Simulation summary

formula  space group  case  method  remark  result  measured
CoAg  P4/mmm  -  DFT (PBE)  -  volume 14.5 Å³/atom  -
Th2S3-type titanium(III) oxide(100) surface  Pnma  d_slab = 3.9 Å  MACE-MPA-0 (machine-learned potential)  -  surface energy 0.68 J/m2  -
Mo3WS8  Pmm2  -  hybrid DFT (HSE06)  -  theoretical widest gap near the Fermi level 1.352 eV; theoretical gap between filled and empty levels 1.352 eV  -
ilmenite-type lithium niobate  R-3  -  MACE-MPA-0 (machine-learned potential)  -  shear modulus (Hill average) 30.88 GPa; Young's modulus (Hill average) 81.44 GPa; elastic constant C11 170.3 GPa; elastic constant C12 72.11 GPa; elastic constant C13 20.67 GPa; elastic constant C33 127.9 GPa  LiNbO3 (R3c): Young's modulus 170 GPa; LiNbO3 (trigonal, R3c): shear modulus 66.2 GPa (single crystal, 293 K, Hill average of single-crystal constants, adiabatic, resonance)
Al4Sr  I4/mmm  neutral missing strontium atom, 45-atom supercell  DFT (r2SCAN)  -  mean outward shift of the defect site's first shell of neighbours -0.032 Å; largest shift of a host atom 0.060 Å  -
PtPdSi2  Pmc21  Ga substituting for Pt, 1 in 8  DFT (PBEsol)  -  substitution energy 2.66 eV  -
face-centered cubic ruthenium  -  -  PBEsol+D3(BJ)-ATM  -  volume 13.2 Å³/atom  Ru (P63/mmc): volume 13.57 Å³/atom (diffraction)
ZnBeO2(11-20) surface  P3m1  d_slab = 5.9 Å  optB86b-vdW  -  theoretical band gap 2.52 eV  -
HfSeS  P3m1  sheet, 4 layers  HSE06@PBE  doubtful  electron affinity 4.70 eV  -
NbTaN2(100) surface  Imm2  d_slab = 7.4 Å  DFT (r2SCAN)  -  density of states within about 0.2 eV of the Fermi level 0.448 states/eV per atom  -
TiZrN(100) surface  Cmmm  d_slab = 6.9 Å  DFT (PBEsol)  -  theoretical band gap 0.00 eV  -
Sn2Hf2SeS7  P1  -  MACE-MPA-0 (machine-learned potential)  -  transverse speed of sound in a polycrystal 2.140 km/s; elastic Debye temperature 258.6 K  -
SnPbSe2(100) surface  P4/nmm  d_slab = 8.7 Å  DFT-LDA  doubtful: it includes the strain energy of another functional's geometry  surface energy 0.40 J/m2  -
Fe2Pt3Ni3  P-4m2  neutral Fe vacancy (next to 4 Ni and 8 Pt), 32-atom cell, from the pure elements  SevenNet-l3i5 (machine-learned potential)  -  formation energy 1.17 eV  -
AlTlPAs(11-20) surface  P3m1  d_slab = 8.2 Å  PET-OMat-S+D3(BJ) (machine-learned potential)  -  surface energy 0.56 J/m2  -
BaSrH4(101) surface  P4/mmm  d_slab = 7.1 Å  HSEsol  -  electron affinity 2.09 eV  -
cubic SrTiO3  Pm-3m  -  DFT (PBE)  -  theoretical band gap 1.80 eV  band gap 3.2 eV (298 K)
ZnSnMg2O4  I4mm  -  DFT (PBE)  -  theoretical smallest direct gap 2.265 eV  -
RuWO4(010) surface  Cmmm  d_slab = 6.8 Å  DFT (PBEsol)  -  density of states within about 0.2 eV of the Fermi level 0.549 states/eV per atom  -
KNaPbPN  Pmm2  -  DFT (PBE)  -  energy of mixing from KNaPbN2 and KNaPbP2 in the P-4m2 structure 42.85 meV/atom  -
gold (Au)  -  (001)-oriented surface, d_slab = 12.2 Å  DFT (PBEsol)  -  surface energy 1.17 J/m2  Au (Fm-3m): mean surface energy 1.35 J/m² (solid-vapor)
Ge3SiO8  C2  -  r2SCAN+rVV10  -  theoretical widest gap near the Fermi level 4.519 eV; theoretical gap between filled and empty levels 4.519 eV  -
FeB-type TiSi  Pnma  (100) surface, 6.5 Å film  DFT (PBEsol)  -  mean distance to the nearest neighbour 2.427 Å; distance between the film's outermost nuclei 4.801 Å; shortest distance between two atoms 2.364 Å  -
ZnSn3O4  Pmm2  -  HSE06@PBE  -  theoretical band gap 0.98 eV  -
CdZnS2  P-4m2  Bi substituting for Cd, under -1.5% of biaxial strain in the (001) plane, 1 in 8  PBE+D3  -  largest spin moment on one atom 0.165 μB  -
SnZrMg4Si2N8  P1  neutral missing nitrogen atom (site 8 of 8), 32-site supercell, all Δμ = 0 relative to the elemental phases  PET-OMat-S (machine-learned potential)  -  formation energy 4.04 eV  -
Ga3AlO6  Cm  -  DFT-LDA  -  energy of mixing from Ga2O3 and Al2O3 in the C2/m structure 7.665 meV/atom  -
titanium dioxide (TiO2)  Pnma  (001)-oriented surface, d_slab = 9.0 Å  DFT (r2SCAN)  -  ionization potential 6.89 eV  TiO2 (P42/mnm): ionisation energy 7.36 eV (single crystal, (001) face, photoelectron spectroscopy)
NbTaLi2O6  R-3  tungsten substituting for tantalum, site fraction 1/4  optB88-vdW  doubtful  net spin moment of the cell 0.218 μB; largest spin moment on one atom 0.055 μB  -
Cu  Fm-3m  (110) surface, 5.1 Å film  DFT (PBEsol)  -  mean distance to the nearest neighbour 2.459 Å; distance between the film's outermost nuclei 3.604 Å; shortest distance between two atoms 2.459 Å  -
beta-tin(110) surface  I4_1/amd  d_slab = 8.2 Å  DFT-LDA  -  work function 4.69 eV  Sn (A5, I41/amd): work function 4.31 eV (photoelectric)
Hf3SnZr4S16  C2/m  -  DFT-LDA  doubtful: the gap is so narrow that the bands may be inverted  hole mass (harmonic mean over directions) 0.589 m_e  -